## shandite-type Co3In2S2
r2SCAN results
shear modulus μ: 56 GPa
tensile modulus: 138 GPa

## epsilon-FeSi (P213)
r2SCAN results
shear modulus μ: 134 GPa
tensile modulus: 328 GPa
measured: shear modulus 116.5 GPa (ultrasonic interferometry with synchrotron X-rays), Young's modulus 310 GPa